Crystal, Symmetry, Method, Volume [Å³ per atom], measured
NiK₃Ge₅, No. 155, DFT-r2SCAN, 26.7, -
LiNbO3-type LiOsO3, R3c, r2SCAN+rVV10, 9.7, -
Hf₂LaRbO₆, No. 123, r2SCAN+rVV10, 13.9, -
InPtLi, No. 43, DFT-r2SCAN, 16.1, -
AgBrCl₈, No. 49, DFT-PBE, 42.9, -
Na(HF)₂F·H₂O, No. 5, r2SCAN+rVV10, 9.8, -
NaOH, No. 63, r2SCAN+rVV10, 9.3, NaOH (P21/m): volume 10.98 Å³/atom (diffraction)
Rh₃TbB₂, No. 191, DFT-PBE, 13.3, -
SiOS, No. 148, DFT-r2SCAN, 19.4, -
Mg₂CaAs₂, No. 164, DFT-r2SCAN, 23.3, volume 23.26 Å³/atom (diffraction)
MnGeO₄, No. 109, DFT-r2SCAN, 9.3, -
UPt, Cmcm, DFT-r2SCAN, 22.9, volume 21.93 Å³/atom (diffraction)